Task: estimate the GGA-PBE result for C1 Nb1 [P6_3/mmc, #194].
Answer: volume 13.2 Å³/atom
As measured, C1 Nb1 (Fm-3m) has a volume of 11.16 Å³/atom (diffraction).

Task: estimate the PET-MAD-S 1.6 (machine-learned potential) result for Cd3 Os4 Si3 [C2/m, #12].
Answer: volume 15.0 Å³/atom

Task: estimate the PBE+D3(BJ) result for Mo1 S2 Se2 W1 [Cm, #8].
Answer: volume 18.6 Å³/atom

Q: What does MACE-MPA-0+D3(BJ) (machine-learned potential) give for Ga2 Se1 Te1 [P3m1, #156]?
A: The volume is 26.9 Å³/atom.

Task: estimate the GGA-PBEsol result for Ba1 O6 Sr1 Ti1 Zr1 [Pmm2, #25].
Answer: volume 13.5 Å³/atom

Q: What does PBE+D3(BJ) give for Bi3 Sb1 Te6 [Cm, #8]?
A: The volume is 33.1 Å³/atom.

Task: estimate the PET-OMat-S+D3(BJ) (machine-learned potential) result for Al3 In1 P2 Sb2 [Cm, #8].
Answer: volume 25.6 Å³/atom

Task: estimate the rev-vdW-DF2 result for NbSTe [R3m].
Answer: volume 23.6 Å³/atom

Task: estimate the GGA-PBEsol result for diamond-cubic Ge.
Answer: volume 23.0 Å³/atom
Experimentally, it has a volume of 22.64 Å³/atom (298 K, diffraction).

Task: estimate the PBE+D3(BJ) result for Ag1 Al1 F5 K1 [Pmmm, #47].
Answer: volume 15.5 Å³/atom

Task: estimate the PBE+D3(BJ) result for Hf1 Sr1 Te6 [Amm2, #38].
Answer: volume 29.0 Å³/atom

Q: What does GGA-PBE give for Al1 Ga2 In2 P5 [R3m, #160]?
A: The volume is 23.0 Å³/atom.